Computed values

Crystal & Symmetry & System & experiment & Functional & Remark & Result \\
\hline
cubic CaS & #225 & constrained to the SrS lattice & - & r2SCAN meta-GGA & - & hole conductivity effective mass (directional harmonic mean) 0.598 m0 \\
ilmenite-type MgSiO$_3$ & - & - & shear modulus 132 GPa (ilmenite structure, 298 K, isotropic average), C11 472 GPa (ilmenite, single crystal), C12 168 GPa (ilmenite structure, 298 K), C13 70 GPa (ilmenite, single crystal), C33 382 GPa (ilmenite, single crystal); MgSiO3 (phase not stated): Young's modulus 90 GPa (ceramic) & DFT (PBEsol) & - & Hill-averaged shear modulus G$_H$ 125.8 GPa; Young's modulus (Voigt–Reuss–Hill average) 312.5 GPa; elastic constant C$_{11}$ 438.4 GPa; elastic constant C$_{12}$ 147.2 GPa; elastic constant C$_{13}$ 80.20 GPa; elastic constant C$_{33}$ 352.2 GPa \\
Pt3Ga & I4/mcm & - & Pt3Ga (P4/mbm): volume 14.76 Å³/atom (diffraction) & DFT (PBE) & - & mean atomic volume 15.4 Å3/atom \\
tetragonal NbHfCSi & #123 & - & - & DFT (PBE) & - & DOS near E$_F$ (about ±0.2 eV) 0.447 states/eV per atom; average band velocity magnitude at E$_F$ 4.874 10⁵ m/s \\
Ir & - & - & shear modulus 220 GPa (298 K), Young's modulus 528 GPa (fcc, 293 K), C11 600 GPa (single crystal, 294 K), C12 242 GPa (single crystal, 300 K), C44 256 GPa (fcc, 298 K) & PET-OMAD-S (machine-learned potential) & - & Hill-averaged shear modulus G$_H$ 260.1 GPa; Young's modulus (Voigt–Reuss–Hill average) 637.1 GPa; elastic constant C$_{11}$ 675.4 GPa; elastic constant C$_{12}$ 240.9 GPa; elastic constant C$_{44}$ 293.4 GPa; maximum zone-centre phonon frequency ω$_{max}$ of the modelled cell 186.3 1/cm \\
tetragonal MoSiC$_2$ & #115 & - & - & r2SCAN meta-GGA & - & mean atomic volume 11.6 Å3/atom \\
beta-Mg$_2$Si & - & -1.5% uniaxial deformation along [110] & unstrained Mg2Si (Fm-3m): volume 21.22 Å³/atom (diffraction) & r2SCAN meta-GGA & - & mean atomic volume 20.9 Å3/atom \\
KLaS2 & R-3m & - & - & TPSS & - & hole conductivity effective mass (directional harmonic mean) 0.780 m0 \\
rock-salt KF & - & - & band gap 10.7 eV (rocksalt) & LAK & - & computed band gap E$_g$ 6.71 eV \\
InP & - & +2.4% uniaxial deformation along [110] & unstrained InP (F-43m): volume 25.41 Å³/atom (diffraction) & DFT (PBE) & - & mean atomic volume 26.7 Å3/atom \\
trigonal GeSSe & #156 & - & - & r²SCAN+D3(BJ) & doubtful & hole conductivity effective mass (directional harmonic mean) 0.513 m0 \\
tetragonal Zn$_2$MgO$_3$ & #119 & under biaxial strain of +1% in the (100) plane & - & DFT (PBEsol) & - & strain energy per atom 1.481 meV/atom; avg. in-plane stress (+ = tension) 2.175 GPa \\
cubic InPtLi$_2$ & #216 & - & - & DFT (PBEsol) & - & density ρ 8.627 g/cm3; average distance from each atom to its closest neighbor 2.725 angstrom; lattice parameter along the a axis 6.294 angstrom; average of the 8 shortest interatomic distances from the In site 2.725 angstrom \\
rhombohedral MgGeN$_2$ & #166 & - & - & rev-vdW-DF2 & doubtful: it includes the strain energy of another functional's geometry & ΔH$_f$ -0.41 eV atom⁻¹ \\
cubic Al$_3$Rh & #221 & - & - & PET-OMAD-S (machine-learned potential) & - & ΔH$_f$ -0.49 eV atom⁻¹ \\
trigonal Ga$_2$InP$_2$As & #156 & - & - & DFT (PBE) & - & mean atomic volume 23.7 Å3/atom \\
antiperovskite Sc$_3$BPb & - & - & volume 19.75 Å³/atom (diffraction) & LAK & - & mean atomic volume 21.2 Å3/atom \\
rhombohedral Al$_4$C$_3$ & - & under biaxial strain of -0.8% in the (0001) plane & - & DFT (PBEsol) & - & strain energy per atom 2.038 meV/atom; avg. in-plane stress (+ = tension) -3.617 GPa \\
cubic AlMoWNi & #216 & constrained to the TiWMoAl lattice & - & DFT-LDA & - & magnetic moment 0.00 μB per atom \\
zinc-blende SiGe & F-43m & - & - & GW (G0W0@PBEsol) & - & computed minimum direct band gap 2.554 eV \\
antifluorite Na$_2$O & - & - & volume 14.25 Å³/atom (diffraction) & DFT-LDA & - & mean atomic volume 13.3 Å3/atom \\
vacancy-ordered double perovskite WCs$_2$Cl$_6$ & - & - & - & DFT (PBEsol) & - & Voigt-Reuss-Hill Poisson ratio ν$_{VRH}$ 0.280; isotropic aggregate V$_P$ 2.219 km/s; v$_t$ (polycrystal) 1.226 km/s; Θ$_D$ (elastic) 132.4 K \\
rhombohedral ZrSiC$_2$ & #160 & - & - & DFT (PBE) & - & computed band gap E$_g$ 0.96 eV \\
PdTe2 & P-3m1 & - & - & DFT (PBE) & - & DOS near E$_F$ (about ±0.2 eV) 0.492 states/eV per atom; average band velocity magnitude at E$_F$ 6.321 10⁵ m/s \\